Simulation summary

| Compound | Symmetry | System | Theory | Remark | Result | experiment |
|---|---|---|---|---|---|---|
| Al$_{2}$NiPt | P2$_{1}$, monoclinic | biaxially strained by -1.6% in the (010) plane | DFT-PBE | - | volume 13 Å3/atom | - |
| lutetium nickel borocarbide | I4/mmm, tetragonal | [110] axis strained uniaxially by +1.5% | DFT-PBEsol | - | volume 10 Å3/atom | - |
| Mn$_{4}$LiNaS$_{8}$ | F$\bar{4}$3m, cubic | biaxially strained by +1% in the (110) plane, cell otherwise fixed | DFT-PBEsol | - | largest local magnetic moment (spin contribution) 2.526 Bohr magnetons; E$_{strained}$ − E$_{unstrained}$ 1.628 meV/atom; mean in-plane stress σ$_{∥}$ (positive = tensile) 1.548 GPa | - |
| Be2Cd2Se3Te | P3m1 | - | DFT-PBEsol | - | direction-averaged hole mass m$_{h}$ (harmonic mean) 0.308 m_0; G$_{H}$ 22.07 GPa; Young's modulus E in the Hill approximation 58.62 GPa; elastic stiffness coefficient c$_{11}$ 80.93 GPa; elastic stiffness coefficient c$_{12}$ 38.85 GPa | - |
| Si$_{2}$C$_{3}$ | I$\bar{4}$m2, tetragonal | uniaxial ε_[001] = +2.4%, ε$_{⊥}$ = 0 | LAK | - | direction-averaged hole mass m$_{h}$ (harmonic mean) 0.524 m_0; E$_{strained}$ − E$_{unstrained}$ 8.462 meV/atom; uniaxial stress (tension positive) 12.16 GPa | - |
| Pt$_{2}$AgNi | P4/mmm, tetragonal | - | DFT-PBE | - | mass density 15.41 g/cc; average nearest-neighbor distance 2.758 angstrom; a 3.900 angstrom; c-axis length 3.944 angstrom; average distance from the Pt site to its 12 nearest neighbors 2.768 angstrom | - |
| Y2HgZrO6 | P21/c | - | DFT-PBE | - | direction-averaged hole mass m$_{h}$ (harmonic mean) 1.582 m_0 | - |
| HfTiN2 | P4/mmm | on the lattice of HfZrN2 | WC+SOC | - | theoretical band gap 0.0 eV | - |
| CsRbPtCl6 | F-43m | - | GW (G₀W₀@PBE) | - | theoretical band gap 4.3 eV | - |
| HfSSe | P2/m, monoclinic | - | PBE+D3(BJ) | - | theoretical band gap 0.4 eV | - |
| GeSi2N4 | Pm | +1.5% uniaxial strain along [100] | HSE06@PBE | - | theoretical minimum direct band gap 4.996 eV | - |
| AlGa$_{2}$NP$_{2}$ | Imm2, orthorhombic | - | DFT-PBEsol | - | direction-averaged hole mass m$_{h}$ (harmonic mean) 0.211 m_0 | - |
| Ta2TiVC4 | Pmmm | +1.6% biaxial strain in the (010) plane | rVV10 | - | theoretical band gap 0.0 eV | - |
| GaIn$_{3}$P$_{4}$ | Amm2, orthorhombic | chemically ordered, Amm2 | HSEsol | - | theoretical band gap 1.4 eV | In0.75Ga0.25P (P63mc): band gap = 1.6 eV (nanostructure, 10 K, photoluminescence assigned to band-to-band emission) |
| BaCd2PAs | P4mm | - | DFT-r2SCAN | - | mass density 5.166 g/cc; average nearest-neighbor distance 2.770 angstrom; a 4.503 angstrom; c-axis length 7.420 angstrom; average distance from the Cd site to its 4 nearest neighbors 2.758 angstrom | - |
| Sn$_{2}$ZrHfSe$_{8}$ | - | two-dimensional crystal, +2.4% in-plane uniaxial strain perpendicular to the shortest lattice vector | DFT-PBE | doubtful | work function φ 5.7 eV | - |
| antifluorite dimagnesium stannide | - | - | AM05 | - | volume 26 Å3/atom | volume = 25.73 Å³/atom (diffraction) |
| LiBSe$_{2}$ | P3m1, trigonal | biaxially strained by +1.5% in the (0001) plane | DFT (LDA) | - | volume 18 Å3/atom | - |
| ZnMgO$_{2}$ | P3m1, trigonal | biaxially strained by +1.5% in the (0001) plane | PBE+D3 | - | mean high-frequency relative permittivity 3.766 | - |
| Ag3VO4 | C2/c | - | PET-OMAD-S+D3(BJ) (machine-learned potential) | - | volume 13 Å3/atom | volume = 14.58 Å³/atom (100 K, diffraction) |
| Ti$_{2}$ScKO$_{6}$ | Amm2, orthorhombic | - | DFT-r2SCAN | - | a 7.638 angstrom; lattice parameter b 5.436 angstrom; c-axis length 5.704 angstrom; mass density 3.867 g/cc; average nearest-neighbor distance 1.959 angstrom | - |
| Bi$_{4}$Pd$_{4}$CaBa | I4/mmm, tetragonal | - | DFT-r2SCAN | - | electronic DOS in a window of about ±0.2 eV centered on the Fermi energy 0.447 states/eV per atom | - |
| W2SeTe3 | P-6m2 | P3m1 order with 0% unlike pairs | PET-MAD-S 1.6 (machine-learned potential) | doubtful: it includes the strain energy of another functional's geometry | energy difference ΔE with respect to the P3m1 arrangement having 7% dissimilar-atom pairs -1.521 meV/atom | - |
| BiGaSe2Te | Cm | - | rev-vdW-DF2 | doubtful: the gap is so narrow that the bands may be inverted | electron effective mass 0.30 m_0 | - |
| CrHf4NbN6 | P-3m1 | +1.2% uniaxial strain along [0001] | DFT-PBEsol | - | a 3.138 angstrom; c-axis length 15.10 angstrom; mass density 12.16 g/cc; average nearest-neighbor distance 2.187 angstrom; smallest first-neighbour distance of niobium 2.231 angstrom; maximum distance from Nb to its first-shell neighbors 2.231 angstrom | - |
| SnNi$_{2}$Er$_{2}$ | P4/mbm, tetragonal | - | DFT-PBE | - | heat of formation -0.6 eV per atom | - |
| GaInO$_{3}$ | R$\bar{3}$, rhombohedral | - | WC | - | electron effective mass 0.18 m_0 | - |
| KCuH2O2 | C2 | - | DFT-PBEsol | - | theoretical band gap 2.3 eV | - |
| Ag9CuIn2Sn4 | Cm | - | MACE-MPA-0 (machine-learned potential) | - | G$_{H}$ 10.82 GPa; Young's modulus E in the Hill approximation 30.60 GPa; Poisson's ratio from the Hill-averaged bulk and shear moduli 0.414; longitudinal wave velocity of the polycrystalline aggregate 2.876 km/s; transverse acoustic velocity v$_{T}$ in polycrystalline form 1.101 km/s; θ$_{D}$^el 136.4 K | - |
| Zn$_{2}$Ti$_{3}$TaSi$_{2}$ | Cmme, orthorhombic | - | DFT-PBEsol | - | electronic DOS in a window of about ±0.4 eV centered on the Fermi energy 0.645 states/eV per atom; total-energy difference E − E(ordered Fmm2) -4.241 meV/atom | - |
| ZrHf$_{3}$S$_{6}$Se$_{2}$ | Cm, monoclinic | biaxially strained by +2.4% in the (100) plane | PBE0@PBE | - | theoretical band gap 2.2 eV | - |
| VHfSe$_{4}$ | P2/m, monoclinic | - | DFT (LDA) | - | electronic DOS in a window of about ±0.2 eV centered on the Fermi energy 0.568 states/eV per atom; spin polarisation near the Fermi level 51.15 %; largest local magnetic moment (spin contribution) 0.915 Bohr magnetons | - |